Simulation summary

Calculations on Ca_Y in YScCu2O2Se2 in P4mm, #99 (1 in 4) with DFT (PBEsol) yield a calculated largest energy gap near the Fermi level of 1.147 eV and a calculated energy gap between occupied and unoccupied states of 0.000 eV. Calculations on the (100) surface plane of Li2BaSiTe4 in I-42m, #121 (11.2 Å film) with SOGGA (remark: doubtful: it includes the strain energy of another functional's geometry) yield a surface formation energy of 0.35 J m-2. Calculations on the (100) surface plane of Ta2NbW2Mo4 in C2/m, #12 (6.4 Å film) with r2SCAN meta-GGA yield a calculated electronic band gap of 0.00 eV. Calculations on Mn_V in Ti3VC2 in P6_3/mmc, #194 (1 in 8) with r2SCAN meta-GGA (remark: doubtful) yield a lattice parameter along the a axis of 3.033 Å, a c-axis length of 19.03 Å, an average distance from the impurity site to the 12 nearest atoms of 2.973 Å and a lattice volume change on a per-atom basis of 2.397 %. Calculations on the (010) surface plane of Cu2HgSnS4 in Pmn2_1, #31 (13.4 Å film) with DFT (PBEsol) yield a surface formation energy of 0.51 J m-2. With r2SCAN+D3(BJ)-ATM, we obtain for Lu_Ca in calcium tungstate (CaWO4) in C2/c, #15 (1 in 4) (remark: doubtful: differences from other cells or methods may come from unequal k-meshes, smearings or other settings) a largest on-site spin moment of 0.388 μB. When undoped Mg2PN3 (Cmc21) is measured, the band gap is 5.3 eV (powder, N K-edge X-ray emission and absorption spectroscopy). With r2SCANh, we obtain for Au substituting for P in Mg2PN3 in Cmc21 (16.7% Au) a calculated largest energy gap near the Fermi level of 2.753 eV, a calculated energy gap between occupied and unoccupied states of 0.933 eV, a net magnetic moment of the simulation cell (spin only) of 1.995 μB and a largest on-site spin moment of 0.463 μB. Calculations on the (110) surface plane of LaLu2AlO6 in Pmn2_1, #31 (9.3 Å film) with HISS yield a calculated E_g (direct) of 4.196 eV. With r2SCAN meta-GGA, we obtain for Ga_i[0] in Ga6Ge5 in R-3c, #167 (44-atom cell, Ga-rich) a ΔE_f of 2.15 eV. With DFT (PBEsol), we obtain for RbKNaReO4 in I-4, #82 an elastic tensor component C44 of 16.33 GPa, a frequency of the highest optical mode at Γ in the computed cell of 840.8 1/cm, a Poisson's ratio (Hill) of 0.292, a longitudinal wave velocity of the polycrystalline aggregate of 3.640 km s⁻¹, a polycrystalline shear wave velocity of 1.974 km s⁻¹ and a θ_D^el of 251.4 K. With r2SCAN meta-GGA, we obtain for Pb_Sn (site 3 of 3) in SnSi3 in Pm, #6 (1 in 6) a DOS within ~0.4 eV of E_F of 0.130 states/eV per atom. With r2SCAN-L, we obtain for Hf_Ir[0] (12-fold site) in HfIr6Si4 in P-6m2, #187 (33-atom cell) a DOS within ~0.4 eV of E_F of 0.412 states/eV per atom. Calculations on a neutral In-on-Te antisite in In2Te in P-3m1 (54-atom cell) with OFR2 yield a DOS within ~0.4 eV of E_F of 0.304 states/eV per atom. Calculations on K2NaI3 in Immm, #71 with PET-OMat-S (machine-learned potential) yield an atomic volume of 42.5 Å3/atom. With HSE06 hybrid DFT, we obtain for the (010) surface plane of scandium(III) selenide (Sc2Se3) in P2_1/m, #11 (13.3 Å film) an average distance from each atom to its closest neighbor of 2.581 Å, a distance between the top and bottom atomic planes of the slab of 12.45 Å and a shortest interatomic distance d_min of 2.460 Å. With r2SCAN meta-GGA, we obtain for V_In[0] in ScCo2In in P4/mmm, #123 (32-atom cell) an average outward relaxation of the first-neighbor shell around the defect of -0.040 Å and a maximum host-atom displacement of 0.138 Å. With r2SCAN meta-GGA, we obtain for the (110) surface plane of Cr5Al in P4/mmm, #123 (6.1 Å film) (remark: doubtful) an average distance from each atom to its closest neighbor of 2.555 Å, a distance between the top and bottom atomic planes of the slab of 4.446 Å and a shortest interatomic distance d_min of 2.531 Å. With HSE06 hybrid DFT, we obtain for NaMg2InSe4 in Ama2 a calculated electronic band gap of 2.03 eV. With MVS, we obtain for As_O in zinc oxide (ZnO) in F-43m, #216 (1 in 16) a calculated energy gap between occupied and unoccupied states of 0.000 eV. Calculations on Zn2CrAl3O8 in R-3m, #166 with PBEsol+SOC yield a largest on-site spin moment of 2.800 μB and a maximum magnitude of the site-projected orbital moment of 0.031 μB. With r2SCAN meta-GGA, we obtain for CsLi3Ta3NbS12 in R-3, #148 an atomic volume of 20.0 Å3/atom. With r2SCAN meta-GGA, we obtain for the (110) surface plane of LuZn2 in Imma, #74 (3.7 Å film) (remark: doubtful) a DOS within ~0.2 eV of E_F of 0.889 states/eV per atom. Calculations on Mn_Co (site 2 of 9) in Ir5Co9 in P3m1, #156 (11.1% Mn) with DFT-LDA (remark: doubtful) yield a DOS within ~0.4 eV of E_F of 1.284 states/eV per atom, a spin polarization near E_F of -3.67 %, a net magnetic moment of the simulation cell (spin only) of 6.818 μB and a largest on-site spin moment of 1.679 μB. With HSE06 hybrid DFT, we obtain for BaSrSi4 in P2/m, #10 a calculated electronic band gap of 0.00 eV.